Calculations on ZnLiNaO2 (space group P3m1, #156) with r²SCAN yield a κl,avg (300 K) of 5.774 W m⁻¹ K⁻¹, a lattice contribution to the thermal conductivity normal to the c axis at room temperature of 6.589 W m⁻¹ K⁻¹, a phonon thermal conductivity along the c-axis at room temperature of 4.146 W m⁻¹ K⁻¹ and an average lattice thermal conductivity of the isotopically pure crystal at room temperature of 5.860 W m⁻¹ K⁻¹.
With r²SCAN, we obtain for Zn3CdTe4 (space group P-43m) a κl,avg (300 K) of 8.063 W m⁻¹ K⁻¹ and an average lattice thermal conductivity of the isotopically pure crystal at room temperature of 8.302 W m⁻¹ K⁻¹.
With GGA-PBEsol, we obtain for ZnMgSe2 (space group P-4m2, #115) (m/n superlattice, m = 3, n = 3) a κl,avg (300 K) of 10.19 W m⁻¹ K⁻¹, a lattice contribution to the thermal conductivity normal to the c axis at room temperature of 11.60 W m⁻¹ K⁻¹, a phonon thermal conductivity along the c-axis at room temperature of 7.360 W m⁻¹ K⁻¹ and an average lattice thermal conductivity of the isotopically pure crystal at room temperature of 10.66 W m⁻¹ K⁻¹.
Measurements on unstrained PbTiO3 (P4mm) find a thermal conductivity of 2 W/(m K) (single crystal). With GGA-PBEsol, we obtain for tetragonal lead titanate (+2% (110) biaxial strain) (remark: doubtful) a κl,avg (300 K) of 4.351 W m⁻¹ K⁻¹ and an average lattice thermal conductivity of the isotopically pure crystal at room temperature of 4.359 W m⁻¹ K⁻¹.
Calculations on TeO3 (space group R-3c) with PET-OMAD-S (machine-learned potential) yield a κl,avg (300 K) of 43.61 W m⁻¹ K⁻¹, a lattice contribution to the thermal conductivity normal to the c axis at room temperature of 37.66 W m⁻¹ K⁻¹, a phonon thermal conductivity along the c-axis at room temperature of 55.50 W m⁻¹ K⁻¹ and an average lattice thermal conductivity of the isotopically pure crystal at room temperature of 45.39 W m⁻¹ K⁻¹.
Calculations on GaIn2AsP2 (space group Imm2, #44) with PET-MAD-S 1.6 (machine-learned potential) yield a κl,avg (300 K) of 27.25 W m⁻¹ K⁻¹ and an average lattice thermal conductivity of the isotopically pure crystal at room temperature of 27.47 W m⁻¹ K⁻¹.
Calculations on CuBS2 (space group I-42d, #122) with GGA-PBEsol yield a κl,avg (300 K) of 12.48 W m⁻¹ K⁻¹, a lattice contribution to the thermal conductivity normal to the c axis at room temperature of 12.03 W m⁻¹ K⁻¹, a phonon thermal conductivity along the c-axis at room temperature of 13.40 W m⁻¹ K⁻¹ and an average lattice thermal conductivity of the isotopically pure crystal at room temperature of 12.67 W m⁻¹ K⁻¹.
With r²SCAN, we obtain for Ga4P3N (space group P63mc, #186) a κl,avg (300 K) of 67.95 W m⁻¹ K⁻¹, a lattice contribution to the thermal conductivity normal to the c axis at room temperature of 64.14 W m⁻¹ K⁻¹, a phonon thermal conductivity along the c-axis at room temperature of 75.58 W m⁻¹ K⁻¹ and an average lattice thermal conductivity of the isotopically pure crystal at room temperature of 71.11 W m⁻¹ K⁻¹.
With PET-MAD-S 1.6 (machine-learned potential), we obtain for Al3InAs4 (space group P-43m, #215) (+0.8% strain applied along the [001] axis) a κl,avg (300 K) of 27.79 W m⁻¹ K⁻¹, a lattice contribution to the thermal conductivity normal to the c axis at room temperature of 27.79 W m⁻¹ K⁻¹, a phonon thermal conductivity along the c-axis at room temperature of 27.78 W m⁻¹ K⁻¹ and an average lattice thermal conductivity of the isotopically pure crystal at room temperature of 27.86 W m⁻¹ K⁻¹.
Calculations on chalcopyrite copper gallium diselenide (at 4 GPa) with PET-OMAD-S (machine-learned potential) yield a κl,avg (300 K) of 7.470 W m⁻¹ K⁻¹, a lattice contribution to the thermal conductivity normal to the c axis at room temperature of 7.524 W m⁻¹ K⁻¹, a phonon thermal conductivity along the c-axis at room temperature of 7.361 W m⁻¹ K⁻¹ and an average lattice thermal conductivity of the isotopically pure crystal at room temperature of 7.579 W m⁻¹ K⁻¹.
Calculations on B2NP (space group P-4m2, #115) (-1.2% (110) biaxial strain) with PET-OMat-S (machine-learned potential) yield a κl,avg (300 K) of 85.12 W m⁻¹ K⁻¹, a lattice contribution to the thermal conductivity normal to the c axis at room temperature of 89.63 W m⁻¹ K⁻¹, a phonon thermal conductivity along the c-axis at room temperature of 76.10 W m⁻¹ K⁻¹ and an average lattice thermal conductivity of the isotopically pure crystal at room temperature of 90.38 W m⁻¹ K⁻¹.
Calculations on SnHgAg2S4 (space group I-42m, #121) with r²SCAN (remark: doubtful: two programs disagree under PBEsol) yield a κl,avg (300 K) of 0.558 W m⁻¹ K⁻¹, a lattice contribution to the thermal conductivity normal to the c axis at room temperature of 0.594 W m⁻¹ K⁻¹, a phonon thermal conductivity along the c-axis at room temperature of 0.484 W m⁻¹ K⁻¹ and an average lattice thermal conductivity of the isotopically pure crystal at room temperature of 0.559 W m⁻¹ K⁻¹.
With GGA-PBEsol, we obtain for SnCdAg2S2Se2 (space group Fmm2, #42) (remark: doubtful: two programs disagree under PBEsol) a κl,avg (300 K) of 0.995 W m⁻¹ K⁻¹ and an average lattice thermal conductivity of the isotopically pure crystal at room temperature of 0.999 W m⁻¹ K⁻¹.
With r²SCAN, we obtain for MgTe (space group F-43m) a κl,avg (300 K) of 18.70 W m⁻¹ K⁻¹ and an average lattice thermal conductivity of the isotopically pure crystal at room temperature of 19.83 W m⁻¹ K⁻¹.
When unstrained ZnTe (F-43m) is measured, the thermal conductivity is 0.18 W/(cm K), or 18 W/(m K) (300 K, lattice part). Calculations on wurtzite zinc telluride (space group P63mc, #186) ([1-100], [11-20] shear strain component = +1.12%) with r²SCAN yield a κl,avg (300 K) of 15.83 W m⁻¹ K⁻¹, a lattice contribution to the thermal conductivity normal to the c axis at room temperature of 16.05 W m⁻¹ K⁻¹, a phonon thermal conductivity along the c-axis at room temperature of 15.38 W m⁻¹ K⁻¹ and an average lattice thermal conductivity of the isotopically pure crystal at room temperature of 16.42 W m⁻¹ K⁻¹.
Calculations on Li4Na2AsSb (space group Pmm2, #25) with PET-MAD-S 1.6 (machine-learned potential) (remark: doubtful) yield a κl,avg (300 K) of 1.889 W m⁻¹ K⁻¹ and an average lattice thermal conductivity of the isotopically pure crystal at room temperature of 1.899 W m⁻¹ K⁻¹.
Calculations on Al3PAs2 (space group P3m1, #156) (+1% strain applied along the [1-100] axis) with PET-OMAD-S (machine-learned potential) yield a κl,avg (300 K) of 42.93 W m⁻¹ K⁻¹, a lattice contribution to the thermal conductivity normal to the c axis at room temperature of 47.86 W m⁻¹ K⁻¹, a phonon thermal conductivity along the c-axis at room temperature of 33.07 W m⁻¹ K⁻¹ and an average lattice thermal conductivity of the isotopically pure crystal at room temperature of 42.93 W m⁻¹ K⁻¹.
Calculations on CdMg7O8 (space group Cmmm, #65) with PET-OMAD-S (machine-learned potential) yield a κl,avg (300 K) of 10.43 W m⁻¹ K⁻¹ and an average lattice thermal conductivity of the isotopically pure crystal at room temperature of 10.76 W m⁻¹ K⁻¹.
Measurements on BiCoZr (F-43m) find a thermal conductivity of 8.9 W/(m K) (polycrystal, 295 K, less the electrons' part, laser flash). Calculations on half-Heusler BiCoZr with r²SCAN yield a κl,avg (300 K) of 17.55 W m⁻¹ K⁻¹ and an average lattice thermal conductivity of the isotopically pure crystal at room temperature of 17.94 W m⁻¹ K⁻¹.
With r²SCAN, we obtain for cinnabar (HgS) (space group P3221) (remark: doubtful) a κl,avg (300 K) of 0.937 W m⁻¹ K⁻¹, a lattice contribution to the thermal conductivity normal to the c axis at room temperature of 0.754 W m⁻¹ K⁻¹, a phonon thermal conductivity along the c-axis at room temperature of 1.303 W m⁻¹ K⁻¹ and an average lattice thermal conductivity of the isotopically pure crystal at room temperature of 0.944 W m⁻¹ K⁻¹.
With r²SCAN, we obtain for zinc aluminum selenide (ZnAl2Se4) (space group I-42m, #121) a κl,avg (300 K) of 9.878 W m⁻¹ K⁻¹, a lattice contribution to the thermal conductivity normal to the c axis at room temperature of 10.45 W m⁻¹ K⁻¹, a phonon thermal conductivity along the c-axis at room temperature of 8.734 W m⁻¹ K⁻¹ and an average lattice thermal conductivity of the isotopically pure crystal at room temperature of 10.31 W m⁻¹ K⁻¹.
Calculations on ScSbO4 (space group Cmmm, #65) (-1.6% strain applied along the [010] axis) with PET-OMat-S+D3(BJ) (machine-learned potential) yield a κl,avg (300 K) of 30.70 W m⁻¹ K⁻¹ and an average lattice thermal conductivity of the isotopically pure crystal at room temperature of 30.87 W m⁻¹ K⁻¹.
With PET-OMAD-S (machine-learned potential), we obtain for Ga2InAs3 (space group C2/m, #12) a κl,avg (300 K) of 9.480 W m⁻¹ K⁻¹ and an average lattice thermal conductivity of the isotopically pure crystal at room temperature of 9.521 W m⁻¹ K⁻¹.
Measurements on GaSb (F-43m) at ambient pressure find a thermal conductivity of 40 W/(m K) (300 K). With r²SCAN, we obtain for zinc-blende gallium antimonide (space group F-43m, #216) (at 1.5 GPa) a κl,avg (300 K) of 41.37 W m⁻¹ K⁻¹ and an average lattice thermal conductivity of the isotopically pure crystal at room temperature of 42.64 W m⁻¹ K⁻¹.